DFT results

We ran r²SCAN on orthorhombic As1 Nb1 O5 in P212121, #19 and found that its computed band gap is 3.30 eV. We ran HSE06 on CaGe(BO3)2 in R-3c and found that its computed band gap is 6.67 eV. We ran HSE06 on rhombohedral Ba1 Rb12 S25 Sb1 Y13 in R3, #146 and found that its computed band gap is 1.93 eV. We ran HSE06 on GaAl3O6 in Imma and found that its computed band gap is 5.62 eV. As measured, GaAl3O6 (alloy, R-3c) has a band gap of 7.88 eV (film, XPS energy-loss onset). When monoclinic Mo4 O16 Sn1 Zn3 in Cm, #8 is calculated with HSE06, the computed band gap is 2.45 eV. We ran r2SCANh on monoclinic O32 Pt1 Sn8 Zn15 in C2/m, #12 (without spin polarization) and found that its computed band gap is 1.12 eV. When tetragonal Be3 Hg4 Sn1 Te8 in P-4, #81 is calculated with HSE06, the computed band gap is 0.52 eV. We ran HSE06 on AlPO4-31 in R-3 and found that its computed band gap is 7.53 eV. Measurements on AlPO4 (phase not stated) find an optical gap of 8.1 eV. We ran HSE06 on tetragonal Nb2 O5 in P41212, #92 and found that its computed band gap is 3.62 eV. Measurements on Nb2 O5 (amorphous) find a band gap of 3.4 eV. We ran HSE06 on Zn4B6O13 in I-43m and found that its computed band gap is 5.52 eV. Experimentally, it has a band gap of 5.82 eV (powder, absorption spectroscopy). When EuIn16HfAs6Se36 in P1 is calculated with HSE06, the computed band gap is 0.75 eV. When tetragonal Al1 Ge1 Se3 Si1 Zr3 in P-4m2, #115 is calculated with r²SCAN, the computed band gap is 0.00 eV. We ran r2SCAN+rVV10 on HgCd2ZnTe4 in P-4m2 and found that its computed band gap is 0.76 eV. We ran HSE06 on B-type Sc2O3 and found that its computed band gap is 5.26 eV. Measurements on Sc2O3 (cubic, Ia-3) find a band gap of 6.0 eV. When rhombohedral ordered Sr0.5Ca0.5HfO3 in R3, #146 is calculated with DD-RSH-CAM with spin-orbit coupling, the computed band gap is 7.40 eV. When rhombohedral O7 Ti2 Tl6 in R-3, #148 is calculated with HSE06, the computed band gap is 2.83 eV. We ran HSE06 on cubic Ca3 Sn1 Te4 in Pm-3m, #221 and found that its computed band gap is 0.69 eV. When triclinic Bi7 O48 Pb1 Pt1 Sc7 Sr16 in P-1, #2 is calculated with r2SCANh, the computed band gap is 2.03 eV. When orthorhombic Na6 O12 Sb1 Sr4 Ta1 in F222, #22 is calculated with r²SCAN, the computed band gap is 3.78 eV. When fergusonite-type SmTaO4 is calculated with HSE06 (remark: 4f levels left out), the computed band gap is 5.68 eV. As measured, it has an optical gap of 3.68 eV (diffuse reflectance). We ran HSE06 on orthorhombic N5 Ta3 in Cmcm, #63 and found that its computed band gap is 2.26 eV. When triclinic Be1 Ca5 Mn11 P12 Zn1 in P1, #1 is calculated with HSE06, the computed band gap is 1.35 eV. We ran r²SCAN on Co2AlB2 in Pmmm and found that its computed band gap is 0.00 eV. We ran r²SCAN on KBa4AuS4 in I4/mmm and found that its computed band gap is 2.53 eV. When monoclinic F3 Na1 O1 Sn1 in P21/c, #14 is calculated with HSE06, the computed band gap is 4.55 eV. We ran HSE06 on monoclinic Cl1 Ga1 H2 O2 in C2/c, #15 and found that its computed band gap is 6.12 eV. When hexagonal Hg1 S8 Ta4 in P63/mmc, #194 is calculated with r²SCAN, the computed band gap is 0.00 eV. We ran DD-RSH-CAM with spin-orbit coupling on trigonal Ge1 Te5 Zn4 in P3m1, #156 and found that its computed band gap is 1.47 eV. We ran HSE06 on tetragonal Ag2 Ge1 Hg1 Se4 in I-4, #82 and found that its computed band gap is 0.81 eV. We ran HSE06 on Mg9Zn2O10(OH)F in R-3m and found that its computed band gap is 4.38 eV. When Zn30SiTe29 in P1 is calculated with HSE06, the computed band gap is 0.00 eV. We ran r²SCAN on cubic K1 Pt4 Y1 in F-43m, #216 and found that its computed band gap is 0.00 eV.